AlB2-type MnB$_{2}$ / DFT (PBEsol) (remark: in its own antiferromagnetic order) / magnetic moment 0.0 μB/atom [measured: saturation moment per atom 0.0833 μB (AlB2 type, bulk magnetic measurements)]
NiYSb in No. 216, r2SCAN-optimized structure / PBE0 / computed least direct gap 2.05 eV
wittichenite (Cu$_{3}$BiS$_{3}$) / PBE+D3 (remark: it relaxed far from the starting structure) / formation energy -0.2 eV/atom [measured: formation enthalpy -209.9 kJ/mol (powder, 298 K, EMF with solid electrolyte)]
Al$_{3}$Pd$_{2}$Sm in No. 191 / BEEF-vdW / volume 18 Å³/atom [measured: volume 17.76 Å³/atom (diffraction)]
monoclinic ZrO2 in P21/c / rVV10 / computed least direct gap 3.59 eV [measured: smallest direct gap 5.3 eV (monoclinic, electron energy loss spectroscopy)]
β-Ga$_{2}$O$_{3}$ in No. 12, r2SCAN-optimized structure / r2SCAN with independent particles and HSE06's gap / electronic permittivity 3.47 [measured: electronic permittivity 3.7 (square of refractive index)]
Ba3Gd2P4S16 in Pbcn / PBE0 / lattice constant a 19.350 Å / lattice constant b 10.384 Å / lattice constant c 12.871 Å [measured: a = 19.127, b = 10.28, c = 12.648 Å (293 K, diffraction, on the paper's own axes)]
Ti$_{4}$Sm$_{2}$BaO$_{12}$ in No. 6 / HSE06 hybrid DFT (remark: 4f levels left out) / computed band gap 3.9 eV
MnBaF$_{4}$ in No. 36 / MS2 / lattice constant a 4.237 Å / lattice constant b 15.111 Å / lattice constant c 5.963 Å [measured: a = 4.22, b = 15.1, c = 6 Å (255 K, diffraction, on the paper's own axes)]
orthorhombic LaFeO3 in Pnma, on the r2SCAN+U structure / r2SCAN0 / computed least direct gap 5.09 eV
CuB2O4 in I-42d / r2SCANh / lattice constant a 11.457 Å / lattice constant c 5.612 Å [measured: a = 11.484, c = 5.62 Å (diffraction)]
MnCsBr$_{3}$ in No. 194 / AM05 (remark: in its own antiferromagnetic order) / magnetic moment 0.0 μB/atom
PbO in No. 129 / DFT (PBE) / formation energy -1.1 eV/atom [measured: formation enthalpy -219 kJ/mol (litharge (red), 298.15 K)]
K2Zn(CN)4 in Fd-3m / vdW-DF2 / lattice constant a 12.636 Å [measured: a = 12.57 Å (H1_1 (spinel type), diffraction)]
perovskite YTiO3 in Pnma / PBE0 / lattice constant a 5.700 Å / lattice constant b 7.590 Å / lattice constant c 5.318 Å [measured: a = 5.672 Å (295 K, X-ray diffraction, on the paper's own axes)]
rock-salt TaC in Fm-3m / PBE+D3 / bulk modulus 341 GPa [measured: bulk modulus 344 GPa (room-temperature experiment of Brown et al. 1966)]
Pt5Se4 in P21/c / OFR2 / volume 19 Å³/atom [measured: volume 18.35 Å³/atom (diffraction)]
zinc-blende CdS / RPBE / volume 27 Å³/atom [measured: volume 24.81 Å³/atom (diffraction)]
columbite Nb$_{2}$NiO$_{6}$ / vdW-DF3-opt2 / spin moment of Ni 1.50 μB
BiMn2O5 in Pbam / LAK / isotropic shear modulus 72.1 GPa / isotropic Young's modulus 184 GPa / isotropic Poisson's ratio 0.278 / elastic constant C11 158 GPa / elastic constant C12 102 GPa / elastic constant C13 78.5 GPa
NaCl-type TmAs / DFT (PBE) / volume 24 Å³/atom [measured: volume 23.28 Å³/atom (diffraction)]
Al$_{14}$Ca$_{12}$O$_{33}$ in No. 82 / r2SCAN+rVV10 (remark: the highest of several in any direction) / LO phonon at Γ 940 cm⁻¹
KF in Fm-3m / vdW-DF2 (remark: without LO-TO splitting) / highest zone-center phonon 194 cm-1 [measured: highest zone-centre phonon 185.8 cm⁻¹]
B2 RhGd / HSE06 hybrid DFT / spin moment of Gd 7.12 μB / spin moment of Rh 0.50 μB